Simulation summary

r²SCAN+rVV10 run on manganese tin sulfide (MnSnS4) (P2/m) (remark: without LO-TO splitting) finished: top zone-centre optical mode = 360 1/cm
DFT (r2SCAN) run on barium strontium zinc fluoride (BaSrZnF6) (P-31c) (remark: has imaginary modes; without LO-TO splitting) finished: top zone-centre optical mode = 420 1/cm
DFT (r2SCAN) run on 6H-BaTcO3 (P63/mmc) (remark: without LO-TO splitting) finished: top zone-centre optical mode = 739 1/cm
r²SCAN+rVV10 run on barium lanthanum silver telluride (BaLaAgTe3) (P2_1/m) (remark: without LO-TO splitting) finished: top zone-centre optical mode = 147 1/cm
DFT (r2SCAN) run on copper cadmium aluminum sulfide (CuCdAlS3) (Cm) (remark: without LO-TO splitting) finished: top zone-centre optical mode = 470 1/cm
DFT (r2SCAN) run on Ca2Sb2O7 (calcium pyroantimonate) (Fd-3m) (remark: without LO-TO splitting) finished: top zone-centre optical mode = 810 1/cm
PBEsol+U run on calcium copper oxide (CaCu3O4) (Pm-3n) (remark: without LO-TO splitting) finished: top zone-centre optical mode = 542 1/cm
DFT (r2SCAN) run on α-cristobalite beryllium fluoride (P4_12_12) (remark: without LO-TO splitting) finished: top zone-centre optical mode = 904 1/cm
r²SCAN+rVV10 run on BaMg2Bi2 (P-3m1) (remark: without LO-TO splitting) finished: top zone-centre optical mode = 233 1/cm
r²SCAN+rVV10 run on H (hydrogen) (Pa-3) (remark: At 298 K the displacement of H is too large for harmonic theory to hold; without LO-TO splitting) finished: top zone-centre optical mode = 4416 1/cm [observed: H2 (P63/mmc): highest zone-centre phonon 4150 cm⁻¹ (coherent Raman spectroscopy of the Q1(0) vibron)]
DFT (r2SCAN) run on EuIrP (P213) (remark: without LO-TO splitting) finished: top zone-centre optical mode = 424 1/cm
r²SCAN+U run on nickel cobalt iron fluoride (NiCoFeF6) (P4_2nm) (remark: without LO-TO splitting) finished: top zone-centre optical mode = 519 1/cm